Computed values

CuMoZr2 (space group Fm-3m) / DFT (LDA) / computed band gap 0.00 eV
beta-GaSe, at 2 GPa / r2SCAN+D4 / computed band gap 1.31 eV [expt.: GaSe (P63/mmc) at ambient pressure: band gap 2.0 eV]